How well do first-principles methods describe Na3N (Pm-3m)?

Lattice constant a. Calculations give 4.709 Å with DFT-r2SCAN and 4.695 Å with DFT-PBEsol. Measurements give 4.725 Å (293 K, diffraction).

Volume. Calculations give 26.15 Å³/atom with WC, 26.9 Å³/atom with MACE-MPA-0 (machine-learned potential), 26.1 Å³/atom with DFT-r2SCAN, 25.75 Å³/atom with HISS, 26.04 Å³/atom with DFT-PBEsol, 24.59 Å³/atom with DFT (LDA), 26.75 Å³/atom with rev-vdW-DF2, 26.04 Å³/atom with CHGNet 0.3.0 (machine-learned potential), 26.1 Å³/atom with B3LYP, 25.91 Å³/atom with r2SCAN+rVV10, 25.41 Å³/atom with TM, 25.96 Å³/atom with DFT-HSE06 and 26.43 Å³/atom with M06-SX. Experiment gives 26.37 Å³/atom (293 K, diffraction).